Q: What does revPBE+D3(BJ) give for Sn₃CO₈ [Cmmm, orthorhombic]?
A: The calculated electronic band gap is 0.00 eV.

Task: estimate the SCAN result for Ta₂W₂CN₃ [Imm2, orthorhombic] (+2.4% uniaxial deformation along [100]).
Answer: calculated electronic band gap 0.00 eV

Q: What does DFT-PBEsol give for InGaAl₂S₅O [P1, triclinic] (+3% biaxial (001) strain at constant perpendicular cell length)?
A: The calculated electronic band gap is 0.81 eV.

Q: What does HSE06@PBE give for ordered Al₀.₇₅Ga₀.₂₅P [P4̄3m, cubic]?
A: The calculated electronic band gap is 2.35 eV.

Task: estimate the DFT (r2SCAN) result for Ta₂PbSiGe₄ [P4̄2m, tetragonal] (ε_biax = -1% in the (001) plane).
Answer: calculated electronic band gap 0.00 eV

Task: estimate the RPBE result for Pt₂NBr [P4̄m2, tetragonal].
Answer: calculated electronic band gap 0.00 eV

Task: estimate the GW (G₀W₀@PBE) result for TlPbI₃ [Pm3̄m, cubic] (pressure: 6 GPa).
Answer: calculated electronic band gap 1.08 eV
When TlPbI3 (Cmcm) is measured, the optical gap is 2.17 eV (at an unstated temperature, by optical absorption, on a single crystal).

Task: estimate the DFT-PBEsol result for Cu₂AlGaO₄ [P3̄m1, trigonal].
Answer: calculated electronic band gap 1.37 eV
Measurements on CuAl0.5Ga0.5O2 (alloy, R-3m) find a band gap of 2.84 eV (optical absorption).

Task: estimate the DFT-PBE result for Pb₂TiSnO₆ [Pmm2, orthorhombic] (ε_biax = +0.75% in the (001) plane).
Answer: calculated electronic band gap 2.17 eV

Task: estimate the TPSS result for Sr₂ZrTiO₆ [P4/mmm, tetragonal].
Answer: calculated electronic band gap 2.44 eV

Q: What does HSE06@PBE give for a 2D form of MoSe₂ (uniaxial strain of +2.4% in the sheet plane, transverse to the shortest primitive vector, no Poisson relaxation)?
A: The calculated electronic band gap is 1.77 eV.

Task: estimate the AM05 result for Ba₂ZrTiO₆ [P4/mmm, tetragonal] (-1.6% uniaxial deformation along [001]).
Answer: calculated electronic band gap 2.14 eV
As measured, unstrained Ba2ZrTiO6 (alloy, Pm-3m) has a band gap of 3.3 eV (diffuse reflectance).

Q: What does GW (G₀W₀@PBE) give for Al4SbAs3 [P-43m] (+1.5% biaxial strain in the (001) plane)?
A: The calculated electronic band gap is 1.16 eV.

Task: estimate the PBEsol+D3(BJ) result for GeSi₂O₆ [C2, monoclinic].
Answer: calculated electronic band gap 4.80 eV

Task: estimate the PBE0@PBE result for α-BeCl₂ [Ibam, orthorhombic].
Answer: calculated electronic band gap 8.61 eV

Task: estimate the hybrid DFT (HSE06) result for TiSTe [P-6m2].
Answer: calculated electronic band gap 0.00 eV

Q: What does DFT (r2SCAN) give for RuCuAl₄ [P4/nmm, tetragonal] (ε_biax = -1% in the (001) plane)?
A: The calculated electronic band gap is 0.00 eV.

Q: What does PBE+D3(BJ) give for ZnO [F4̄3m, cubic]?
A: The calculated electronic band gap is 0.66 eV.
As measured, it has a band gap of 3.27 eV (zinc blende).

Task: estimate the HSE06@PBE result for Na₃AgH₄O₄ [Cm, monoclinic] (-0.75% uniaxial deformation along [010]).
Answer: calculated electronic band gap 2.78 eV

Task: estimate the GW (G₀W₀@PBE) result for GaAl₂P₃ [P3m1, trigonal].
Answer: calculated electronic band gap 2.21 eV

Task: estimate the hybrid DFT (HSE06) result for zincblende GaP [F4̄3m, cubic].
Answer: calculated electronic band gap 2.32 eV
In the lab, it shows a band gap of 2.25 eV (zincblende, 300 K).

Task: estimate the DFT-PBE result for MnSnTa₂O₈ [C2/m, monoclinic].
Answer: calculated electronic band gap 1.14 eV

Task: estimate the HSE06@PBE result for ordered Ge₀.₂₅Si₀.₇₅ [R3m, rhombohedral] (pressure: 1.5 GPa).
Answer: calculated electronic band gap 1.07 eV

Q: What does HSE06@PBE give for Sr₂HfZrO₆ [Fm3̄m, cubic] (pressure: 3 GPa)?
A: The calculated electronic band gap is 5.41 eV.